- MnBaPAs (I4/mmm, no. 139), under 0.5 GPa pressure: DFT-PBEsol magnetic moment 0.0 Bohr magnetons per atom
- PbSnBa₂O₆ (P4/mmm, no. 123): DFT-PBEsol average volume per atom 15 Å3/atom
- rock-salt strontium oxide (Fm3̄m, no. 225), uniaxial strain ε = +2% along [001]: DFT-PBEsol low-frequency dielectric constant 21; vs expt.: unstrained SrO (rocksalt, Fm-3m): static permittivity 13.1
- B2 MnNi (Pm-3m): DFT-PBE average volume per atom 12 Å3/atom; vs expt.: volume 13.23 Å³/atom (diffraction)
- ordered Zr₀.₅Ti₀.₅Se₂ (P2/m, no. 10), biaxially strained by -0.75% in the (100) plane: r²SCAN+D3(BJ) average volume per atom 23 Å3/atom; vs expt.: unstrained Zr0.5Ti0.5Se2 (P2/m): volume 23.13 Å³/atom (diffraction)
- Mo₂WNbS₅Se₃, sheet: rSCAN DOS within ~0.2 eV of EF 0.308 states/eV per atom
- CoCr₃Zn₂O₈ (C2/m, no. 12): PBE+U average volume per atom 11 Å3/atom
- SnZnTe2 (I4/mcm): DFT (LDA) DOS within ~0.4 eV of EF 0.471 states/eV per atom
- Zr₂CN (P4/mmm, no. 123), uniaxial strain ε = -1.5% along [001]: DFT-PBEsol average volume per atom 12 Å3/atom
- Zn₂MgO₃ (Cmc2₁, no. 36), biaxially strained by +2% in the (010) plane: DFT-PBE maximum first-shell bond length around oxygen 2.032 Å, relative change in the (010) interplanar spacing -2.015 %
- bismuth ferrite (BiFeO₃) (R3c, no. 161): DFT-PBE (remark: not the ground state) DOS within ~0.2 eV of EF 0.588 states/eV per atom, spin polarization P close to the Fermi level -56.72 %, maximum atom-resolved spin moment 2.733 μB; vs expt.: ordered moment 3.75 μB (R3c, for Fe)
- Ga3AlO6 (Cm), -1.5% biaxial strain in the (001) plane, other dimensions held: HSE06@PBE computed energy band gap 4.7 eV; vs expt.: Al0.5Ga1.5O3 (alloy, monoclinic beta, C2/m): band gap 5.15 eV (film, XPS energy loss onset)
- Cd2SSe (P-4m2), -3% biaxial strain in the (001) plane: DFT-PBEsol relative change in the (001) interplanar spacing 4.274 %
- barium triselenide (BaSe₃) (P4̄2₁m, no. 113), uniaxial strain ε = +1.5% along [100]: DFT (LDA) computed direct band gap 0.893 eV; vs expt.: unstrained BaSe3 (P-421m): smallest direct gap 1.7 eV (powder, optical absorption edge)
- Sn₂NiPtTi₂ (R3m, no. 160): MACE-MPA-0 (machine-learned potential) formation enthalpy -0.7 eV per atom
- YPtBi (F-43m): DFT (LDA) (remark: without LO-TO splitting) highest-frequency Γ mode without LO–TO splitting 172 cm^-1